Within HSE06, Pd2AgGa2 (P-3m1) is found to have a mean atomic volume of 17 A^3/atom.
orthorhombic HfMoN2 (#51) was studied in PET-OMAD-S (machine-learned potential), where its mean atomic volume equals 11 A^3/atom.
rhombohedral InSSeTi (#160) was studied in SevenNet-0 (machine-learned potential), where its mean atomic volume equals 22 A^3/atom.
tetragonal ordered Mg0.5Zn0.5O (#115) (5 GPa) was studied in PET-OMat-S (machine-learned potential), where its mean atomic volume equals 12 A^3/atom.
Within LDA, hexagonal LiNPb (#186) is found to have a mean atomic volume of 16 A^3/atom.
Within MACE-MPA-0 (machine-learned potential), orthorhombic Au4Ba2GaIn2Zn (#21) is found to have a mean atomic volume of 26 A^3/atom.
tetragonal Ag2Zn (#139) ((100) in-plane biaxial strain of +1.2%) was studied in HSE12s, where its mean atomic volume equals 17 A^3/atom.
Sc3Y2GaN6 (P-6m2) was studied in PBEsol, where its mean atomic volume equals 14 A^3/atom.
tetragonal CoIn4 (#139) was studied in r²SCAN, where its mean atomic volume equals 23 A^3/atom.
Within EAM (force field), hcp Ag (#194) is found to have a mean atomic volume of 17 A^3/atom. When it is measured, the volume is 17.81 Å³/atom (diffraction).
RbLiBr2 (Immm) (-1.5% uniaxial strain along [100]) was studied in r²SCAN+SOC, where its mean atomic volume equals 31 A^3/atom. Measurements on unstrained RbLiBr2 (Cmcm) find a volume of 31.56 Å³/atom (diffraction).
Within HSE06, rhombohedral H6PdPt (#148) ((10-10) in-plane biaxial strain of +1.6%) is found to have a mean atomic volume of 9 A^3/atom.